Computed values

formula	symmetry	case	theory	theoretical VBM–CBM gap [eV]	measured
perovskite KTaO3	-	-	hybrid DFT (HSE06)	3.6	band gap 3.65 eV (cubic perovskite, 77 K, second of two analyses of same data, Faraday effect)
Be2Ta	P6/mmm	on the lattice of Be2Zr	HISS	0.0	-
SrZrO2Te	P4mm	-	PBE0-1/3	3.0	-
BeZn2STe2	P6_3mc	-	hybrid DFT (HSE06)	1.5	-
Fe2CoGe	P4/mmm	+0.5% biaxial strain in the (100) plane	hybrid DFT (HSE06)	0.0	-
AcKSe2	R-3m	-	PBE0-1/3	4.6	-
CrRh2	C2/m	-	DFT-PBEsol	0.0	-
ZnPbP2	P-4m2	on the lattice of ZnSnP2	hybrid DFT (HSE06)	0.4	-
AlB2P2As	I-4m2	+2% biaxial strain in the (001) plane, other dimensions held	hybrid DFT (HSE06)	1.5	-
CdHgS2	R3m	on the lattice of CdHgSe2	hybrid DFT (HSE06)	0.8	-
AcAlTe2	P2_1/m	-	DD-RSH-CAM	1.3	-
Cs2K2Mg4SbAs3	I4mm	-	r²SCANh	1.8	-
NbOClBr2	C2	-	DFT (LDA)	1.9	-
ErPtBi	F-43m	-2% biaxial strain in the (001) plane	HSEsol	0.0	-
orthorhombic NiGe	Pnma	-	HSEsol	0.0	-
wolframite-type MgMoO4	P2/c	at 2 GPa	DD-RSH-CAM	5.1	MgMoO4 (C2/m) at ambient pressure: band gap 4.97 eV (single crystal, optical absorption edge)
Hf2Pt2TlSb	I-42d	on the lattice of Hf2Pt2AlSb	revPBE0	1.8	-
ScTiPt4Al2	P4/mmm	on the lattice of ScTiNi4Al2	hybrid DFT (HSE06)	0.0	-
CaAg2AlS4	I-42m	-	hybrid DFT (HSE06)	0.0	-
NaMnCl3	R-3	+1.5% biaxial strain in the (11-20) plane	r²SCAN+rVV10	3.5	-
zinc blende BeO	-	+1% biaxial strain in the (110) plane	hybrid DFT (HSE06)	8.6	unstrained BeO (P63mc): band gap 10.6 eV
ZrSn2Se4Te2	P3m1	+1.5% biaxial strain in the (0001) plane	rVV10	0.0	-
Ga3BN4	P-43m	-	hybrid DFT (HSE06)	3.9	-
2H-Si	-	+1.5% biaxial strain in the (0001) plane	DFT (LDA)	0.3	unstrained Si (4-layer polytype, P63/mmc): band gap 1.2 eV (optical transmission)
InBNP	P3m1	-	hybrid DFT (HSE06)	0.7	-
SrLaPTe	R3m	-	hybrid DFT (HSE06)	1.4	-
Zr2VAl3	R-3m	-2.4% uniaxial strain along [0001]	DFT-PBEsol	0.0	-
Cs2AuAs	Cmcm	-1.5% biaxial strain in the (001) plane	DD-RSH-CAM	1.8	-
MnGeF6	P-1	-	evGW0@r²SCAN	7.3	-
In2Al5As6P	R3m	-	HISS	1.9	-
VCo2Zn	P4/mmm	+1.5% shear strain between [110] and [001]	WC	0.0	-
W2TaSi2C5	P3m1	-	DFT (LDA)	0.0	-